Simulation summary

formula  space group  case  functional  remark  result  experiment
Ba₃Te₂O₉  R3̄m  -  HSE06  -  density 6.692 g/cm³; mean distance to the nearest neighbour 2.097 Å; lattice constant a 5.737 Å; lattice constant c 21.18 Å; mean distance from the Te site to its 3 nearest neighbours 1.847 Å  -
Mg₆TiSe₈ (magnesium titanium selenide)  Fm3̄m  -  r2SCAN+rVV10  -  hole mass (harmonic mean over directions) 0.478 m_e  -
LiBGeO4  I-4  +0.5% biaxial strain in the (110) plane  PBEsol  -  lattice constant c 6.934 Å; density 3.625 g/cm³; mean distance to the nearest neighbour 1.592 Å; shortest distance from Li to its first shell of neighbours 1.990 Å; longest distance from Li to its first shell of neighbours 1.998 Å; strain normal to the (110) plane -0.342 %  unstrained LiBGeO4 (I-4): a = 4.501, c = 6.898 Å
RbGaAsH  P63mc  on the lattice of RbAlAsH  MACE-MPA-0+D3(BJ) (machine-learned potential)  -  elastic constant C44 22.13 GPa; Poisson's ratio (Hill average) 0.258; longitudinal speed of sound in a polycrystal 3.845 km/s; transverse speed of sound in a polycrystal 2.196 km/s; elastic Debye temperature 256.9 K  -
MoAgCl6  R-3  -  PET-OMat-S (machine-learned potential)  -  energy of formation -0.93 eV per atom  -
C₂ClNO  P1̄  at 1 GPa  GLLB-SC  -  calculated smallest direct gap 5.719 eV  -
In3PSb2  P4/mmm  -  LAK  -  density of states within about 0.2 eV of the Fermi level 0.488 states/eV per atom  -
AgInAl₂O₄ (silver indium aluminum oxide)  P6̄m2  -  MACE-MPA-0 (machine-learned potential)  -  shear modulus (Hill average) 71.84 GPa; Young's modulus (Hill average) 184.9 GPa; elastic constant C11 268.9 GPa; elastic constant C12 95.63 GPa; elastic constant C13 42.09 GPa; elastic constant C33 411.7 GPa  -
UCd₂O₅ (uranium cadmium oxide)  C2/c  -  r2SCAN+D3(BJ)  -  mean electronic relative permittivity 4.476; long-wavelength refractive index (mean over directions) 2.116  -
intermetallic Lu₂CoGa₈  P4/mmm  -  r2SCAN  -  lattice constant a 4.150 Å; lattice constant c 10.87 Å; density 8.573 g/cm³; mean distance to the nearest neighbour 2.701 Å  a = 4.181, c = 10.903 Å (tetragonal Ho2CoGa8 type, powder XRD)
Y₄Si₅Ge  C2/m  -1% uniaxial strain along [001]  PBEsol  -  volume 19.5 Å³ per atom  -
HfZr₂S₄Se₂  P3̄m1  -  rev-vdW-DF2  -  onset of strong absorption (10 per μm) 1.357 eV; reflectance at 589 nm 40.76 %; refractive index at 589 nm 3.095; extinction coefficient at 589 nm 2.032; refractive index at 193 nm 1.680; extinction coefficient at 193 nm 1.837  -
D03 Fe₃Al  -  -0.75% uniaxial strain along [110]  PBEsol+DMFT  -  largest lasting moment of a d shell in the paramagnet 2.192 μB; largest instantaneous moment of a d shell 2.526 μB  -
rhombohedral Cr₂Se₃  -  -3% biaxial strain in the (0001) plane, other dimensions held  PBEsol  -  mean distance to the nearest neighbour 2.448 Å; shortest distance from Se to its first shell of neighbours 2.443 Å; longest distance from Se to its first shell of neighbours 2.535 Å  -
intermetallic Co₄NiCu₃  R3̄m  +1% biaxial strain in the (10-10) plane, other dimensions held  PBEsol  -  net moment 0.87 μB per atom  -
intermetallic TaCo₂Al₅  I4/mmm  -  SCAN+rVV10  doubtful: it includes the strain energy of another functional's geometry  energy of formation -0.49 eV per atom  -